Simulation summary

δ-Al3Ni2(0001) surface, 9.7 Å film | LDA | near-Fermi-level density of states (DOS, window half-width ≈ 0.2 eV) 0.253 states/eV per atom
MgZnO2 [R-3m], (11-20) surface, 9.0 Å film | PBE0@PBE | conduction band minimum below the vacuum level 2.99 eV
TaNbP4 [Cm] | GGA-PBEsol | frequency of the lowest Γ-point optical mode (negative values denote imaginary frequencies) 157.4 cm⁻¹
SnPbGe2Se4 [Pm] | LDA (remark: doubtful) | electron band mass 0.20 m_e
InGaAlAs3 [P3m1] | r2SCAN+D3(BJ) (remark: doubtful: it includes the strain energy of another functional's geometry) | formation enthalpy -0.43 eV/atom
ScFeGe [P31m] | rev-vdW-DF2 | near-Fermi-level density of states (DOS, window half-width ≈ 0.4 eV) 0.999 states/eV per atom | near-EF spin polarization -46.08 % | largest local magnetic moment (spin contribution) 1.794 Bohr magnetons; vs measured: ScFeGe (P-62m): ordered moment = 0.53 μB (for Fe, at 4 K, by neutron diffraction, on a single crystal)
tetragonal rutile SnO2(001) surface, 9.7 Å film | revPBE+D3(BJ) | conduction band minimum below the vacuum level 6.16 eV; vs measured: SnO2 (P42/mnm): electron affinity = 5 eV
MgZn3O4(11-20) surface [P3m1], 4.9 Å film | PBE+D3 | computed minimum vertical band gap 1.910 eV; vs measured: MgZn3O4 (alloy, P63mc): band gap = 3.83 eV (film, optical absorption)
R-phase BiFeO3, neutral vacant oxygen site (Va(O)), 40-atom cell | r²SCAN | total spin magnetic moment of the cell 0.000 Bohr magnetons | largest local magnetic moment (spin contribution) 3.744 Bohr magnetons
TiSnS4 [P2/m], neutral sulfur-on-tin antisite defect (S(Sn)), 24-atom cell, from the pure elements | GGA-PBE (remark: doubtful: it includes the strain energy of another functional's geometry) | energy of formation 1.71 eV
NbSe2 [P6_3/mmc], 2D sheet, 4 layers | PBE+D3(BJ) (remark: doubtful) | electron work function 5.57 eV
TaIrSi2(100) surface [Pmn2_1], 8.3 Å film | GGA-PBEsol | near-Fermi-level density of states (DOS, window half-width ≈ 0.2 eV) 0.573 states/eV per atom
AlInGa2Zn2O8 [C2/m] | PBE+U | electron band mass 0.24 m_e
CoB(010) surface [Cmcm], 3.6 Å film | GGA-PBEsol | electron work function 5.15 eV
Cu2TlSe2 [I4/mmm], (101) surface, 11.0 Å film | PET-MAD-S 1.6 (machine-learned potential) | surface formation energy 0.41 J m⁻²
sinoite (Si2N2O), substitutional antimony impurity at the silicon site (Sb(Si)), 1 in 12 | PBE+D3(BJ) (remark: doubtful: it includes the strain energy of another functional's geometry) | substitution energy 6.29 eV